{"formula": "Ge1 Si7", "sg": "Amm2, #38", "case": "-0.5% uniaxial strain along [001]", "xc": "Tersoff (force field)", "frequency of the lowest Γ-point optical mode (negative values denote imaginary frequencies) [cm^-1]": 136.7}
{"formula": "L12 Pd3Sn", "sg": "Pm-3m", "case": "+1% uniaxial strain along [111]", "xc": "MACE-MPA-0+D3(BJ) (machine-learned potential)", "frequency of the lowest Γ-point optical mode (negative values denote imaginary frequencies) [cm^-1]": 113.3}
{"formula": "Ba1 F3 Li1", "sg": "Pm-3m, #221", "experiment": "refractive index = 1.544 (powder, at 589 nm, grain immersion)", "xc": "DFT-PBEsol", "frequency of the lowest Γ-point optical mode (negative values denote imaginary frequencies) [cm^-1]": 130.8, "average high-frequency dielectric constant": 2.674, "zero-frequency electronic refractive index (directional average)": 1.635, "refractive index difference n_e − n_o": 0.000}
{"formula": "Mg2 N2 Sr1", "sg": "P4mm, #99", "xc": "SevenNet-l3i5 (machine-learned potential)", "frequency of the lowest Γ-point optical mode (negative values denote imaginary frequencies) [cm^-1]": 45.29}
{"formula": "Al2 Rh1 Ru1", "sg": "Fm-3m, #225", "xc": "MACE-MPA-0 (machine-learned potential)", "frequency of the lowest Γ-point optical mode (negative values denote imaginary frequencies) [cm^-1]": 206.4}
{"formula": "wurtzite GaSb", "sg": "P63mc", "case": "+1.2% uniaxial strain along [11-20]", "xc": "DFT-PBEsol", "frequency of the lowest Γ-point optical mode (negative values denote imaginary frequencies) [cm^-1]": 37.20}
{"formula": "Al1 B5 N3 P3", "sg": "Amm2, #38", "xc": "GFN1-xTB (tight binding)", "frequency of the lowest Γ-point optical mode (negative values denote imaginary frequencies) [cm^-1]": -316.7}
{"formula": "AlCl3", "sg": "C2/m", "case": "-0.5% uniaxial strain along [010]", "experiment": "unstrained AlCl3 (C2/m): refractive index = 1.56 (at 589 nm)", "xc": "PBE+D3(BJ)", "frequency of the lowest Γ-point optical mode (negative values denote imaginary frequencies) [cm^-1]": 114.1, "average high-frequency dielectric constant": 3.112, "zero-frequency electronic refractive index (directional average)": 1.764}
{"formula": "Al1 Cu2 O4 Sc1", "sg": "C2/m, #12", "case": "on the lattice of Cu2InAlO4", "xc": "DFT-PBE", "frequency of the lowest Γ-point optical mode (negative values denote imaginary frequencies) [cm^-1]": 89.83, "average high-frequency dielectric constant": 5.717}
{"formula": "Hf1 N4 Sc3", "sg": "Pm-3m, #221", "xc": "DFT-PBE", "frequency of the lowest Γ-point optical mode (negative values denote imaginary frequencies) [cm^-1]": 191.9}
{"formula": "Ca6 Mg1 Tl1", "sg": "R-3m, #166", "xc": "SevenNet-l3i5 (machine-learned potential)", "frequency of the lowest Γ-point optical mode (negative values denote imaginary frequencies) [cm^-1]": 23.81}
{"formula": "Al2AsSb", "sg": "R3m", "xc": "DFT-PBE", "frequency of the lowest Γ-point optical mode (negative values denote imaginary frequencies) [cm^-1]": 61.80}
{"formula": "Nb1 P2 Ta1", "sg": "P3m1, #156", "xc": "MACE-MPA-0 (machine-learned potential)", "frequency of the lowest Γ-point optical mode (negative values denote imaginary frequencies) [cm^-1]": 40.66}
{"formula": "Al1 In2 N3", "sg": "Imm2, #44", "xc": "DFT-PBEsol", "frequency of the lowest Γ-point optical mode (negative values denote imaginary frequencies) [cm^-1]": 107.7}
{"formula": "Ge1 N2 O1 Si1", "sg": "P21, #4", "case": "+2% biaxial strain in the (100) plane, other dimensions held", "xc": "DFT-PBEsol", "frequency of the lowest Γ-point optical mode (negative values denote imaginary frequencies) [cm^-1]": 149.8, "average high-frequency dielectric constant": 3.705, "zero-frequency electronic refractive index (directional average)": 1.925}
{"formula": "cubic Laves phase Be2Ta", "xc": "PET-OMAD-S (machine-learned potential)", "frequency of the lowest Γ-point optical mode (negative values denote imaginary frequencies) [cm^-1]": 159.2}
{"formula": "HfO2", "sg": "P42/nmc", "case": "at 4 GPa", "experiment": "HfO2 (phase not stated) at ambient pressure: electronic permittivity = 4 (from refractive index squared)", "xc": "DFT-PBEsol", "frequency of the lowest Γ-point optical mode (negative values denote imaginary frequencies) [cm^-1]": 108.8, "average high-frequency dielectric constant": 5.153}
{"formula": "NaAuHg", "sg": "P-6m2", "xc": "SevenNet-0 (machine-learned potential)", "frequency of the lowest Γ-point optical mode (negative values denote imaginary frequencies) [cm^-1]": 35.60}
{"formula": "Cd4Zn2S3Se3", "sg": "P3m1", "xc": "Stillinger-Weber (force field)", "frequency of the lowest Γ-point optical mode (negative values denote imaginary frequencies) [cm^-1]": 38.65}
{"formula": "Si1 Te1 Zr1", "sg": "P4/nmm, #129", "case": "-3% uniaxial strain along [110]", "xc": "PET-OMAD-S+D3(BJ) (machine-learned potential)", "frequency of the lowest Γ-point optical mode (negative values denote imaginary frequencies) [cm^-1]": 93.89}
{"formula": "As1 Cl1 Ga2", "sg": "Pmn21, #31", "case": "-1% biaxial strain in the (001) plane", "xc": "PET-MAD-S 1.6 (machine-learned potential)", "frequency of the lowest Γ-point optical mode (negative values denote imaginary frequencies) [cm^-1]": 45.14}
{"formula": "Ba3WS6", "sg": "Fm-3m", "xc": "PET-MAD-S 1.6 (machine-learned potential)", "frequency of the lowest Γ-point optical mode (negative values denote imaginary frequencies) [cm^-1]": -113.2}
{"formula": "Co3 Mn1 Pb1 Si3", "sg": "R3, #146", "xc": "MACE-MPA-0 (machine-learned potential)", "frequency of the lowest Γ-point optical mode (negative values denote imaginary frequencies) [cm^-1]": 102.8}
{"formula": "Bi2Te2Se", "case": "sheet, -2% biaxial strain in its plane", "xc": "PET-OMat-S+D3(BJ) (machine-learned potential)", "frequency of the lowest Γ-point optical mode (negative values denote imaginary frequencies) [cm^-1]": 38.04}